Simulation summary

Ag$_{6}$TeSe$_{5}$ in P3m1, #156, +1.5% uniaxial deformation along [0001] by GGA-PBEsol -> volume per atom 25.0 Å^3/atom
AuHO$_{2}$, two-dimensional (2D) nanosheet, +0.75% uniaxial strain along the shortest lattice vector by GGA-PBE (remark: doubtful) -> a 3.104 Å
La4S5O in Cm, -2.4% biaxial strain in the (001) plane by GGA-PBE -> a 16.71 Å, lattice constant b 4.186 Å, cell parameter along the c axis 7.995 Å, density 4.810 g/cc, mean nearest-neighbor separation 2.680 Å, minimum distance from S to its nearest neighbors 2.786 Å
NiFe in R$\bar{3}$m, #166 by WC -> total magnetic moment per atom 1.53 μ_B/atom; vs lab value: NiFe (alloy, Fm-3m): saturation moment per atom = 1.64 μB (magnetic induction)
CdAlInTe$_{4}$ in I$\bar{4}$, #82 by PET-MAD-S 1.6 (machine-learned potential) -> volume per atom 34.3 Å^3/atom
K$_{2}$MgNiF$_{6}$ in Fm$\bar{3}$m, #225, pressurized to 5 GPa by GGA-PBEsol -> total magnetic moment per atom 0.20 μ_B/atom
ordered PbZr$_{0.5}$Ti$_{0.5}$O$_{3}$ in Amm2, #38 by GGA-PBE -> conduction-band effective mass 0.96 m_0
NbTiN2 in P4/mmm by revTPSS -> near-Fermi-level density of states (DOS, window half-width ≈ 0.2 eV) 0.436 states/eV per atom, avg. Fermi velocity v$_{F}$ 8.115 10⁵ m/s
Ti3VSi2Ge2 in Pmmm by PET-OMAD-S (machine-learned potential) -> formation energy from the elements -0.48 eV per atom
CoCu in P-6m2 by MEAM (force field) -> volume per atom 11.6 Å^3/atom
SrAg$_{4}$AsBi in R3m, #160 by GGA-PBEsol -> near-Fermi-level density of states (DOS, window half-width ≈ 0.2 eV) 0.181 states/eV per atom
tetragonal PbTiO$_{3}$ by GGA-PBE (remark: doubtful: it relaxed to a cell whose proportions differ from the given one's by over 8%) -> volume per atom 14.1 Å^3/atom; vs lab value: volume = 12.68 Å³/atom (298 K, diffraction)
LaB$_{2}$O$_{4}$Cl in P$\bar{1}$, #2, pressurized to 4 GPa by GGA-PBEsol (remark: doubtful) -> conduction-band effective mass 4.75 m_0
In4AlNAs4 in Cm by SevenNet-l3i5 (machine-learned potential) (remark: without LO-TO splitting) -> highest phonon wavenumber at q = 0 (without LO–TO splitting) 413 cm-1
MgCdZnS$_{3}$ in P3m1, #156 by GGA-PBE -> conduction-band effective mass 0.18 m_0
baddeleyite TiO$_{2}$, ε$_{biax}$ = +3% in the (100) plane, all other strains zero by GGA-PBE (remark: doubtful: it includes the strain energy of another functional's geometry) -> ΔE vs. the undeformed cell -5.797 meV/atom
CdZnO2 in P-4m2, +2.4% biaxial strain in the (001) plane, other dimensions held by DFT-LDA -> ΔE vs. the undeformed cell 12.47 meV/atom, average in-plane stress (tensile positive) 6.054 GPa
GaSe, two-dimensional (2D) nanosheet by GGA-PBEsol -> IP 5.84 eV
ZrCo$_{6}$Ge$_{3}$Si$_{3}$ in P$\bar{6}$m2, #187 by GGA-PBE -> volume per atom 12.7 Å^3/atom
GeO$_{2}$ in C2/m, #12, keeping the TiO$_{2}$ lattice by SevenNet-l3i5 (machine-learned potential) -> modulus of rigidity (Hill average) 30.24 GPa, Hill Young's modulus E$_{H}$ 74.00 GPa; vs lab value: unstrained GeO2 (amorphous, glass): Young's modulus = 43.3 GPa; unstrained GeO2 (amorphous, vitreous): shear modulus = 18.9 GPa (77 K)
TiWO$_{5}$ in I4mm, #107 by LDA+U (remark: doubtful) -> orientationally averaged effective hole mass (harmonic average) 1.459 m_0
CaCu5-type LaCu$_{5}$ by DFT-LDA -> near-Fermi-level density of states (DOS, window half-width ≈ 0.2 eV) 0.671 states/eV per atom
Ba2Bi2O5 in P21/c, +1.2% biaxial strain in the (001) plane by GGA-PBE -> volume per atom 20.0 Å^3/atom
Hg$_{3}$S$_{2}$Se in Cm, #8 by r²SCAN -> volume per atom 27.3 Å^3/atom
ordered Hf$_{0.5}$Zr$_{0.5}$O$_{2}$ in Cmmm, #65, ε$_{biax}$ = +1.5% in the (001) plane, all other strains zero by HSE -> theoretical band-gap energy 5.09 eV
SiSn in Fmmm, -3.6% biaxial strain in the (010) plane by GGA-PBEsol -> lowest zone-center optical phonon frequency (negative if imaginary) 54.45 cm-1
Al$_{2}$NP in R3m, #160, -0.5% uniaxial deformation along [11$\bar{2}$0] by PBE+D3 -> lowest zone-center optical phonon frequency (negative if imaginary) 154.0 cm-1
ReCuZnAl in P4mm, #99, pressurized to 8 GPa by MACE-MPA-0 (machine-learned potential) -> volume per atom 13.3 Å^3/atom
HfZr3O8 in P2 by optB88-vdW (remark: doubtful: it includes the strain energy of another functional's geometry) -> formation energy from the elements -3.78 eV per atom
WSe$_{3}$ in P4/ncc, #130, (001) plane strained biaxially by -1% by PBE+D3(BJ) -> conduction-band effective mass 0.30 m_0
Ru$_{2}$NbVN$_{4}$ in Cm, #8, (001) plane strained biaxially by +1.2% by GGA-PBE -> theoretical band-gap energy 0.00 eV
FeCuMn$_{4}$O$_{8}$ in F$\bar{4}$3m, #216 by GGA-PBEsol (remark: not the ground state) -> near-Fermi-level density of states (DOS, window half-width ≈ 0.4 eV) 0.565 states/eV per atom, electron spin polarization in an energy window around E$_{F}$ -93.41 %, largest local magnetic moment (spin contribution) 3.311 μ_B